When Ir (Fd-3m, no. 227) is calculated with GGA-PBE, the V/N is 16 A^3/atom. Experiment gives Ir (Fm-3m) a volume of 14.15 Å³/atom (diffraction).